Simulation summary

Within DFT-HSE06, Ge<sub>3</sub>Mo<sub>4</sub>Se<sub>11</sub> (P3, No. 143) is found to have a calculated band gap of 1.41 eV.
Within HSE06+D3, PdTa2S6 (C2/m) is found to have a calculated band gap of 0.19 eV. In the lab, PdTa2S6 (C2/m) shows a band gap of 0.82 eV (nanostructure, 3 layers).
Ti<sub>2</sub>FrF<sub>6</sub> (C2/c, No. 15) was studied in r²SCAN+U, where its calculated band gap equals 0.19 eV.
Pa<sub>2</sub>SrO<sub>6</sub> (P-3m1, No. 164) was studied in DFT-HSE06, where its calculated band gap equals 5.03 eV.
TaON (tantalum oxide nitride) (P4/nmm, No. 129) was studied in DFT-r2SCAN, where its calculated band gap equals 0.79 eV. In experiments on TaON (P21/c), the band gap is 2.25 eV (powder, optical).
Ni<sub>16</sub>MnMg<sub>3</sub>La<sub>4</sub> (P-43m, No. 215) was studied in DFT-r2SCAN, where its calculated band gap equals 0.00 eV.
Within DFT-r2SCAN, VLiF<sub>3</sub> (R3c, No. 161) is found to have a calculated band gap of 2.18 eV.
Within DFT-HSE06, PdSeS (Pca2<sub>1</sub>, No. 29) is found to have a calculated band gap of 0.81 eV. Measurements on PdSeS (alloy, Pbca) find a band gap of 0.65 eV.
InCa<sub>3</sub>As<sub>3</sub> (Pnma, No. 62) was studied in DFT-HSE06, where its calculated band gap equals 1.37 eV.
Cs3ZnBr5 (I4/mcm) was studied in DD-r²SCANH with spin-orbit coupling, where its calculated band gap equals 6.62 eV.
BaLuCuTe3 (Cmcm) was studied in r²SCAN+rVV10, where its calculated band gap equals 0.71 eV.
V<sub>5</sub>Si<sub>3</sub>N (P6<sub>3</sub>/mcm, No. 193) was studied in DFT-r2SCAN, where its calculated band gap equals 0.00 eV.